First-principles data

orthorhombic CrSBr (Pmmn) | HSE06 hybrid DFT | highest spin magnetic moment among all atomic sites 3.102 Bohr magnetons [experimental value: ordered moment 3.09 μB (orthorhombic FeOCl-type, for Cr, 1.8 K, neutron powder diffraction)]
monoclinic CdSbS$_2$Br (C2/m), neutral antimony-site vacancy (VSb), calculated in a cell of 30 atoms | r2SCAN+D4 | highest spin magnetic moment among all atomic sites 0.100 Bohr magnetons
hexagonal Fe$_2$Se$_3$O$_9$ (P6$_3$/m) | rSCAN (remark: not the ground state) | highest spin magnetic moment among all atomic sites 4.105 Bohr magnetons
CoTa2O6 (P42/mnm), (001) surface, 18.0 Å film | r2SCAN meta-GGA | highest spin magnetic moment among all atomic sites 2.685 Bohr magnetons